Calculated properties

Calculations on FeNb₆Sn₂ (P31m) with PBEsol yield an electronic DOS in a window of about ±0.4 eV centered on the Fermi energy of 0.797 states/eV per atom.

Calculations on Ca2Au2AsSb (P3m1) with SevenNet-0 (machine-learned potential) (remark: without LO-TO splitting) yield a highest phonon wavenumber at q = 0 (without LO–TO splitting) of 146 cm⁻¹.

Calculations on a (101̄0)-oriented F₆GeK₂Mn surface (R3̄) (3.5-Å-thick slab) with r2SCAN yield an electron affinity (EA) of 1.7 eV.

Calculations on gallium on the germanium site in BaGe₂Mg₂Zn₂ (R3̄m) (substitution level 1/8) with PET-MAD-S 1.6 (machine-learned potential) yield a substitution energy E_sub of 0.0 eV.

Calculations on B8 aluminum phosphide with r2SCAN+SOC yield an electronic DOS in a window of about ±0.4 eV centered on the Fermi energy of 0.151 states/eV per atom.

With DD-r2SCANH, we obtain for carbon on the sulfur site (4-fold site) in silver aluminum sulfide (AgAlS₂) (P3m1) (substitution level 1/18) a theoretical largest energy gap near the Fermi level of 1.142 eV, a theoretical energy gap between occupied and unoccupied states of 0.000 eV, a cell spin magnetic moment of 2 Bohr magnetons and a largest local magnetic moment (spin contribution) of 0.534 Bohr magnetons. As measured, undoped AgAlS2 (I-42d) has a band gap of 3.13 eV (single crystal, room-temperature gap).

Calculations on Al₂Ba₃GeSi (Imm2) with PBEsol (remark: without LO-TO splitting) yield a highest phonon wavenumber at q = 0 (without LO–TO splitting) of 359 cm⁻¹.

Calculations on Al substituting for In (10-fold site) in Zn2In3 (P63/mmc) (1 in 18) with PBEsol yield a substitution energy E_sub of 0.2 eV.